Simulation summary

| Compound | Space group | System | Functional | Remark | Result | experiment |
|---|---|---|---|---|---|---|
| Au2ZnHfS4 | I-42m | - | PET-MAD-S 1.6 (machine-learned potential) | without LO-TO splitting | top zone-centre optical mode 372 cm-1 | - |
| Ti₃Hf₂N₅ | R3̄m, #166 | - | DFT-PBE | - | lattice parameter a 3.099 Å; lattice constant c 37.73 Å; calculated density 9.057 g cm⁻³; mean NN distance 2.178 Å; minimum first-shell coordination distance d_min of Ti 2.149 Å; maximum distance from Ti to its first-shell neighbors 2.173 Å | - |
| γ′-Co₃Nb | - | -1% equibiaxial strain in (001) | PET-OMAD-S (machine-learned potential) | - | minimum optical phonon frequency ω_min at the Γ point (imaginary modes negative) 196.8 cm-1 | - |
| KNO₂ | Cm, #8 | - | PBE0@PBE | - | calculated band gap 5.25 eV | - |
| Sr3MgNb2O9 | P-3m1 | -0.5% uniaxial strain along [11-20] | DFT-PBE | - | avg. transverse strain ε_T 0.125 % | - |
| ZnSnO3 | P2/c | -2% biaxial strain in the (001) plane | MACE-MPA-0+D3(BJ) (machine-learned potential) | - | mean atomic volume 11.1 A^3/atom | - |
| NaInO2 | R-3m | - | PBE+D4 | doubtful; without LO-TO splitting | top zone-centre optical mode 557 cm-1 | - |
| Sn₂ZnMgO₆ | R3, #146 | - | MACE-MPA-0+D3(BJ) (machine-learned potential) | - | bulk modulus K 159 GPa | - |
| BaCsI₃ | Pnma, #62 | - | HSE06@PBE | - | calculated band gap 4.71 eV | - |
| HfZrO4 | Pc | - | DFT-PBE | - | lattice parameter a 5.105 Å; b-axis lattice constant 5.075 Å; lattice constant c 5.295 Å; calculated density 8.079 g cm⁻³; mean NN distance 2.072 Å; conventional unit cell angle β 90.20 ° | - |
| Sr2GaSbO6 | I4/m | - | HSE06@PBE | - | calculated band gap 2.66 eV | band gap 3.83 eV (B-site ordered tetragonal double perovskite, powder, 300 K, diffuse reflectance) |
| AlInO₃ | R32, #155 | - | DFT-PBE | - | lattice parameter a 5.240 Å; lattice constant c 13.76 Å; calculated density 5.778 g cm⁻³; mean NN distance 1.991 Å | - |
| In2GaAs3 | Imm2 | on the lattice of In2GaP3 | DFT-HSE06 | - | calculated smallest valence-to-conduction band gap at the same k-point 1.386 eV | - |
| TiS₂ | P3̄m1, #164 | - | GFN1-xTB (tight binding) | doubtful: it relaxed to a cell whose proportions differ from the given one's by over 8% | D(E) averaged from about 0.2 eV below to about 0.2 eV above E_F 0.361 states/eV per atom; mean magnitude of the group velocity on the Fermi surface 0.994 10⁵ m/s; shear modulus (VRH average) 15.53 GPa; E_Hill 42.00 GPa; energy difference ΔE with respect to the Fd3̄m phase -43.05 meV/atom; isotropic Poisson ratio (VRH) 0.352 | - |
| Al₃As₂Sb | I4̄m2, #119 | biaxially strained by +2% in the (001) plane, cell otherwise fixed | DFT-r2SCAN | - | energy relative to the unstrained structure 9.221 meV/atom; average in-plane stress (σ_xx + σ_yy)/2 (tensile > 0) 2.837 GPa | - |
| SnO2 | Fd-3m | at 1.5 GPa | DFT-PBE | - | calculated band gap 1.59 eV | SnO2 (phase not stated) at ambient pressure: band gap 3.6 eV (bulk, approximate) |
| MgMnB3O7 | Cmme | - | PBE+U | - | formation enthalpy -2.61 eV per atom | - |
| Ti₂ZrBa₃O₉ | P4mm, #99 | -3.6% equibiaxial strain in (001) | DFT-PBEsol | - | lattice parameter a 3.918 Å; lattice constant c 12.99 Å; calculated density 6.188 g cm⁻³; mean NN distance 2.091 Å; minimum first-shell coordination distance d_min of Ba 2.721 Å; maximum distance from Ba to its first-shell neighbors 3.322 Å | - |
| Sc₅YN₆ | Pmmm, #47 | -1% equibiaxial strain in (001) | DFT-r2SCAN | - | maximum distance from N to its first-shell neighbors 2.364 Å; strain perpendicular to the (001) plane 0.475 % | - |
| AlW₃C₂ | P6₃/mmc, #194 | - | DFT (LDA) | doubtful: it includes the strain energy of another functional's geometry | formation enthalpy 0.06 eV per atom | - |
| Ta₂Ba₂O₇ | Imma, #74 | +0.75% equibiaxial strain in (010) | DFT-r2SCAN | - | energy relative to the unstrained structure 1.193 meV/atom; average in-plane stress (σ_xx + σ_yy)/2 (tensile > 0) 1.890 GPa | - |
| Si₄GeSn₃ | Cm, #8 | - | SevenNet-0 (machine-learned potential) | doubtful: it relaxed to a cell whose proportions differ from the given one's by over 8% | mean atomic volume 25.5 A^3/atom | - |
| GaAgY₂ | P4/mmm, #123 | at 6 GPa | DFT-PBEsol | - | D(E) averaged from about 0.2 eV below to about 0.2 eV above E_F 0.645 states/eV per atom | - |
| NiRuSi₄ | P4/mmm, #123 | - | DFT-PBEsol | - | formation enthalpy -0.43 eV per atom | - |
| cubic PbTiO3 | Pm-3m | started as Pmmm | DFT-r2SCAN | - | mean atomic volume 12.2 A^3/atom | PbTiO3 (P4mm): volume 12.63 Å³/atom (diffraction) |
| NiAl | R-3m | +0.8% biaxial strain in the (0001) plane | DFT (LDA) | - | minimum optical phonon frequency ω_min at the Γ point (imaginary modes negative) 205.4 cm-1 | - |
| Ag2Cu2PI | P4mm | - | DFT-PBEsol | doubtful: it includes the strain energy of another functional's geometry | formation enthalpy 0.04 eV per atom | - |
| AgAl | R3̄m, #166 | - | DFT-PBEsol | - | calculated band gap 0.00 eV | - |
| A15 IrTi₃ | Pm3̄n, #223 | - | DFT-r2SCAN | - | D(E) averaged from about 0.2 eV below to about 0.2 eV above E_F 1.254 states/eV per atom | - |
| zinc-blende InAs | - | +2.25% equibiaxial strain in (110) | DFT-r2SCAN | - | mean atomic volume 29.4 A^3/atom | unstrained InAs (F-43m): volume 27.79 Å³/atom (diffraction) |
| NbTaO₅ | Pmm2, #25 | uniaxial strain ε = -1% along [001] | DFT-PBE | - | maximum distance from O to its first-shell neighbors 2.148 Å; avg. transverse strain ε_T 0.455 % | - |
| pyrochlore Ta₂Cd₂O₇ | - | - | DFT-PBEsol | - | mean atomic volume 12.8 A^3/atom | volume 12.71 Å³/atom (diffraction) |